Computed values

crystal  space group  system  functional  remark  result  lab value
1T-tantalum diselenide  P-3m1  -1% equibiaxial strain in (0001)  DFT (LDA)  -  density of states within about 0.2 eV of the Fermi level 0.472 states/eV per atom; mean Fermi velocity 6.017 10⁵ m/s  -
LiAlVP3  Ama2  -  DFT-PBEsol  -  volume 18.2 Å³/atom  -
CuInAl  Fmmm  -  DFT-PBEsol  -  volume 16.9 Å³/atom  -
orthorhombic SZO  Pnma  -  vdW-DF-C09  -  energy of formation -3.65 eV/atom  formation enthalpy = -1767.3 kJ/mol, or -3.6634 eV/atom (298 K)
In2GaAlSe6  R3  -  DFT-PBEsol  -  energy of formation -0.53 eV/atom  -
Hg4S3Se  Pm  -  DFT-PBEsol  -  mean distance from the Hg site to its 4 nearest neighbours 2.579 Å  -
2H-silver indium oxide  -  -2% equibiaxial strain in (0001)  DFT-PBE  without LO-TO splitting  top optical phonon 613 cm-1  unstrained AgInO2 (3-layer polytype, R-3m): highest zone-centre phonon = 614 cm⁻¹ (powder, Raman)
BiAs2SbSe3Te3  -  two-dimensional structure  rev-vdW-DF2  doubtful  ionization energy 5.42 eV  -
NbMo2ReS8  P3m1  -1.5% biaxial strain in the (0001) plane  rev-vdW-DF2  -  lattice constant a 3.172 Å; lattice constant c 24.25 Å; density 5.714 g/cm³; mean distance to the nearest neighbour 2.415 Å; shortest distance from Re to its first shell of neighbours 2.392 Å; longest distance from Re to its first shell of neighbours 2.404 Å  -
CdH2O2  -  two-dimensional structure  HSE06@PBE  -  calculated band gap 3.90 eV  -
copper monoselenide (CuSe)  P4/nmm  under uniaxial strain of +1.6% in the [110] direction  r²SCAN+rVV10  -  lowest optical phonon at the zone centre (negative if imaginary) 101.7 cm⁻¹  -
In8P3As5  Pm  -  rSCAN  doubtful: it includes the strain energy of another functional's geometry  energy of formation -0.37 eV/atom  -
PtFeF4  I4/mcm  -  PBE+U  -  lattice constant a 5.348 Å; lattice constant c 10.55 Å  -
WMoS4  -  two-dimensional structure, uniaxial ΔL/L0 = +2% along the in-plane direction orthogonal to a shortest lattice vector  DFT-PBEsol  -  energy relative to the unstrained cell 4.559 meV/atom; uniaxial stress, positive in tension 2.645 N/m  -
cadmium(II) oxide (CdO)  P63mc  -  MACE-MPA-0 (machine-learned potential)  -  volume 17.1 Å³/atom  CdO (Fm-3m): volume = 12.94 Å³/atom (diffraction)
monoclinic HfO2  P21/c  -2% biaxial strain in the (001) plane  PW91  doubtful  hole mass (harmonic mean over directions) 2.977 m_e  -
α-lithium aluminum oxide  R-3m  under uniaxial strain of -1% in the [0001] direction  RPBE  without LO-TO splitting  top optical phonon 696 cm-1  -
RuCoAl2  P4/mmm  -  DFT-PBEsol  -  volume 12.4 Å³/atom  -
copper zinc tin sulfide (Cu2ZnSnS4)  I-42m  -  DFT-r2SCAN  -  energy of formation -0.58 eV/atom  Cu2ZnSnS4 (I-4): formation enthalpy = -467.6 kJ/mol
zirconium triselenide (ZrSe3)  P21/m  under uniaxial strain of +0.75% in the [100] direction  r²SCAN+D3(BJ)  -  energy relative to the unstrained cell 0.341 meV/atom; uniaxial stress, positive in tension 0.678 GPa  -
HgZnS2  P3m1  -3.6% equibiaxial strain in (0001)  Stillinger-Weber (force field)  -  energy relative to the unstrained cell 22.14 meV/atom; mean in-plane stress, positive in tension -3.953 GPa  -
Sc3Zn  Pm-3m  -  PET-OMat-S (machine-learned potential)  -  lowest optical phonon at the zone centre (negative if imaginary) 122.8 cm⁻¹  -
Sn2SbNbO6  Amm2  -  rev-vdW-DF2  -  volume 16.6 Å³/atom  -
LaGa2  P6/mmm  +1.5% equibiaxial strain in (0001)  DFT-PBEsol  without LO-TO splitting  top optical phonon 234 cm-1  -